First-principles data

DFT-LDA run on SnPtSSe3 (P3m1, #156) finished: density of states N(E) averaged over approximately EF ± 0.4 eV = 0.191 states/eV per atom
GGA-PBE run on ZrCu2Cd (Fm-3m, #225), zinc on the copper site (Zn_{Cu}), site fraction 1/16 finished: a = 6.414 Å, average of the 8 shortest interatomic distances from the doping site = 2.806 Å, change in average atomic volume = 0.461 %
revPBE run on Fe3Pt, slab model of the (111) surface, thickness ≈ 11 Å finished: total magnetic moment per atom = 2.18 μB per atom
HSE06@PBE run on antimony selenide (Sb2Se3), free-standing 2D crystal finished: CBM depth below vacuum = 4.13 eV
GGA-PBEsol run on Fe2CoAu (Pmmm, #47), (110) face, 4.3 Å thick finished: density of states N(E) averaged over approximately EF ± 0.2 eV = 1.061 states/eV per atom, spin polarization near EF = -70.23 %, maximum local spin moment = 2.761 Bohr magnetons
revPBE run on CaFCl (P63/mmc), (11-20) surface, 7.8 Å film finished: CBM depth below vacuum = 1.54 eV
optB88-vdW run on CrCoCu (Imm2, #44), (100) face, 3.7 Å thick (remark: doubtful) finished: density of states N(E) averaged over approximately EF ± 0.2 eV = 1.321 states/eV per atom
GGA-PBEsol run on MgIn2 (C2/m, #12), (010) face, 6.5 Å thick finished: workfunction = 4.03 eV
GGA-PBE run on tantalum nitride (TaN) (P63/mmc, #194), neutral tantalum vacancy (V_{Ta}), 36-atom host supercell finished: density of states N(E) averaged over approximately EF ± 0.4 eV = 0.235 states/eV per atom
r²SCAN run on MnNiP (P-62m, #189), neutral manganese on the nickel site (Mn_{Ni}), 27-atom supercell, elemental reference states (remark: doubtful: it includes the strain energy of another functional's geometry) finished: defect formation energy = 0.08 eV
GGA-PBE run on MgZn4S5 (R3m, #160), (11-20) face, 5.8 Å thick finished: γ_surf = 0.45 J m-2
GGA-PBE run on ReSTe (F-43m, #216) finished: mean atomic volume = 22.0 Å³ per atom [experiment: volume = 21.11 Å³/atom (296 K, diffraction)]